Calculated properties

hexagonal TiKPBr2 (space group P-6m2), Se_P center, 1 in 7 / DFT (PBE) / density of electronic states g(E) within roughly 0.4 eV on either side of the Fermi level: 0.274 states/eV per atom
trigonal Hf2SeTe3 (space group P3m1), neutral V_Hf center (next to 6 Te), 24-atom cell / PBE+D3(BJ) / density of electronic states g(E) within roughly 0.4 eV on either side of the Fermi level: 0.483 states/eV per atom
monoclinic Ti2Ta3C5 (space group C2/m), neutral V_Ta center (site 1 of 2), 30-atom cell / PW91 / density of electronic states g(E) within roughly 0.4 eV on either side of the Fermi level: 0.249 states/eV per atom
zinc-blende SnGe / LAK / density of electronic states g(E) within roughly 0.4 eV on either side of the Fermi level: 0.036 states/eV per atom
orthorhombic ZrHf3 (space group Pmm2), neutral Hf_Zr center, 32-atom cell / DFT (PBE) / density of electronic states g(E) within roughly 0.4 eV on either side of the Fermi level: 0.877 states/eV per atom
trigonal Si3GeSn2 (space group P3m1), neutral V_Ge center, 24-atom cell / DFT (PBEsol) (remark: doubtful) / density of electronic states g(E) within roughly 0.4 eV on either side of the Fermi level: 0.294 states/eV per atom
Cr3Si-type Mo3Si, Bi_Si center, 1 in 8 / DFT (PBEsol) / density of electronic states g(E) within roughly 0.4 eV on either side of the Fermi level: 0.520 states/eV per atom
orthorhombic Hg2Au2Ca3Sr3 (space group Amm2) / PW91 / density of electronic states g(E) within roughly 0.4 eV on either side of the Fermi level: 0.675 states/eV per atom
monoclinic Si7C6Ge (space group Cm) / DFT (PBE) / density of electronic states g(E) within roughly 0.4 eV on either side of the Fermi level: 0.075 states/eV per atom
orthorhombic Nb7TaN8 (space group Fmm2) / DFT (r2SCAN) / density of electronic states g(E) within roughly 0.4 eV on either side of the Fermi level: 0.091 states/eV per atom
tetragonal TaZrC2 (space group P4/mmm), neutral V_C center (next to 4 Ta and 2 Zr), under -1.6% of biaxial strain in the (001) plane, 32-atom cell / DFT (PBE) (remark: doubtful) / density of electronic states g(E) within roughly 0.4 eV on either side of the Fermi level: 0.254 states/eV per atom
AlMoB MAB phase / DFT (PBEsol) / density of electronic states g(E) within roughly 0.4 eV on either side of the Fermi level: 0.232 states/eV per atom
orthorhombic Ti7ZrN4 (space group Amm2), neutral V_Ti center (site 2 of 4), 24-atom cell / r²SCAN+SOC / density of electronic states g(E) within roughly 0.4 eV on either side of the Fermi level: 0.577 states/eV per atom
orthorhombic Ti2SiGe (space group Pmmm) / LDA (VWN) / density of electronic states g(E) within roughly 0.4 eV on either side of the Fermi level: 0.641 states/eV per atom
rhombohedral Ti2CN (space group R-3m), Pb_Ti center (next to 6 C), 25% Pb / DFT (r2SCAN) / density of electronic states g(E) within roughly 0.4 eV on either side of the Fermi level: 0.123 states/eV per atom
hexagonal AlSc3 (space group P6_3/mmc), Y_Sc center, 5.56% Y / DFT (r2SCAN) / density of electronic states g(E) within roughly 0.4 eV on either side of the Fermi level: 1.235 states/eV per atom
Ca2N (space group R-3m) / DFT-LDA / density of electronic states g(E) within roughly 0.4 eV on either side of the Fermi level: 0.314 states/eV per atom
cubic AgTl (space group Pm-3m) / PBE+D3(BJ) (remark: doubtful) / density of electronic states g(E) within roughly 0.4 eV on either side of the Fermi level: 0.346 states/eV per atom / enthalpy of mixing ΔH_mix with respect to pure Im-3m thallium and Im-3m silver: 145.9 meV per atom
hexagonal NiMnP (space group P-62m), As_P center (next to 6 Mn and 3 Ni), 1 in 9 / DFT (PBE) / density of electronic states g(E) within roughly 0.4 eV on either side of the Fermi level: 0.657 states/eV per atom / spin polarization near the Fermi level: -43.51 % / net spin magnetic moment per cell: 21.32 Bohr magnetons / largest local magnetic moment (spin contribution): 2.396 Bohr magnetons
monoclinic Sn2STe3 (space group P2/m) / PBE+D3(BJ) / density of electronic states g(E) within roughly 0.4 eV on either side of the Fermi level: 0.503 states/eV per atom
C15 ZrMo2 (space group Fd-3m) / DFT-LDA / density of electronic states g(E) within roughly 0.4 eV on either side of the Fermi level: 0.642 states/eV per atom
TaWS4 (space group P-6m2), P substituting for S (next to 3 Ta), 1 in 16 / optB88-vdW / density of electronic states g(E) within roughly 0.4 eV on either side of the Fermi level: 0.352 states/eV per atom
tetragonal WSi2 / DFT (PBEsol) / density of electronic states g(E) within roughly 0.4 eV on either side of the Fermi level: 0.132 states/eV per atom
ZrRu2 (space group P63/mmc) / DFT (PBEsol) / density of electronic states g(E) within roughly 0.4 eV on either side of the Fermi level: 1.006 states/eV per atom
Ta2WMoS8 (space group Cm) / DFT-LDA / density of electronic states g(E) within roughly 0.4 eV on either side of the Fermi level: 0.410 states/eV per atom
GeGaSbTe4, Al substituting for Ge in a sheet, 1 in 4 / DFT (PBEsol) / density of electronic states g(E) within roughly 0.4 eV on either side of the Fermi level: 0.376 states/eV per atom
cubic Ti4CN3 (space group Pm-3m), O_C center, 1 in 4 / DFT (PBEsol) / density of electronic states g(E) within roughly 0.4 eV on either side of the Fermi level: 0.389 states/eV per atom
rhombohedral Ru3AlLa2 (space group R-3m) / DFT (PBE) / density of electronic states g(E) within roughly 0.4 eV on either side of the Fermi level: 1.080 states/eV per atom / LaRu2–LaAl2 mixing energy (Fd-3m endmembers as reference): -107.2 meV per atom
monoclinic AlAgTe2 (space group Pm), Cd_Ag center (site 2 of 4), 1 in 8 / DFT (r2SCAN) / density of electronic states g(E) within roughly 0.4 eV on either side of the Fermi level: 0.404 states/eV per atom
Mo / AM05 / density of electronic states g(E) within roughly 0.4 eV on either side of the Fermi level: 0.647 states/eV per atom / free-carrier plasma energy averaged over all directions: 8.479 eV / ρ × λ (directional average): 6.144 10⁻¹⁶ Ω m²; vs measured: plasma energy 7.2 eV (295 K, Drude fit); Mo (Im-3m): product of resistivity and mean free path 6.2 10⁻¹⁶ Ω m² (film, 295 K, by Fuchs' model, Fuchs-Sondheimer fit of resistivity against thickness)
cubic Zr4CN3 (space group Pm-3m) / DFT (PBE) (remark: doubtful) / density of electronic states g(E) within roughly 0.4 eV on either side of the Fermi level: 0.290 states/eV per atom
trigonal Mo3TaS4Se4 (space group P3m1) / MS2 (remark: doubtful: the average over energy may be far from the value at the Fermi level itself, and can even change the other way) / density of electronic states g(E) within roughly 0.4 eV on either side of the Fermi level: 0.204 states/eV per atom